Computed values

According to rSCAN, Mn3CoSn4 (P4/mmm) has a magnetization M of 1.34 μB/atom.
According to DFT-LDA, Co<sub>3</sub>GeO<sub>4</sub> (I-42m) has a magnetization M of 0.90 μB/atom.
According to r²SCAN, CdFe<sub>5</sub> (Cmmm) (same cell size and shape as Fe<sub>5</sub>Zn) has a magnetization M of 2.09 μB/atom.
At the r²SCAN level, Au<sub>4</sub>CoRu<sub>4</sub> (I4/mmm) ((100)-plane biaxial strain: -2.4%) shows a magnetization M of 0.54 μB/atom.
At the TPSS level, FeIn<sub>4</sub> (Im-3m) shows a magnetization M of 0.37 μB/atom.
According to GGA-PBEsol, MgMn<sub>5</sub>Te<sub>6</sub> (P3m1) has a magnetization M of 2.07 μB/atom.
According to HSE, CoNi<sub>5</sub> (P4/mmm) has a magnetization M of 0.99 μB/atom.
According to r²SCAN, Al<sub>2</sub>CoMnPt<sub>2</sub>Ti<sub>2</sub> (C2) (remark: not the ground state) has a magnetization M of 0.25 μB/atom.
At the r2SCAN+rVV10 level, InMn<sub>4</sub>Ti (F-43m) (remark: doubtful) shows a magnetization M of 2.14 μB/atom.
At the GGA-PBEsol level, O<sub>2</sub>PbV (R-3m) (parallel magnetic moments) shows a magnetization M of 0.43 μB/atom.
At the WC level, Fe<sub>5</sub>Sn (Cmmm) shows a magnetization M of 1.96 μB/atom.
According to PBEsol+SOC, Eu2Zn7Al (P-4m2) (+2% uniaxial strain along [110]) has a magnetization M of 1.37 μB/atom.
According to BEEF-vdW, B<sub>2</sub>Fe<sub>5</sub>Si (I4/mcm) has a magnetization M of 1.07 μB/atom. In the lab, it shows a saturation moment per atom of 1.133 μB (tetragonal Cr5B3 type, ceramic, 5 K, SQUID magnetometry).
At the GGA-PBEsol level, Ni<sub>7</sub>V (Fm-3m) shows a magnetization M of 0.18 μB/atom.
At the DFT-LDA level, Fe2Co3MnNi2 (Cmmm) (remark: not the ground state; doubtful) shows a magnetization M of 0.79 μB/atom.
According to r²SCAN, Mg4VO5 (I4/m) (spins parallel) has a magnetization M of 0.30 μB/atom.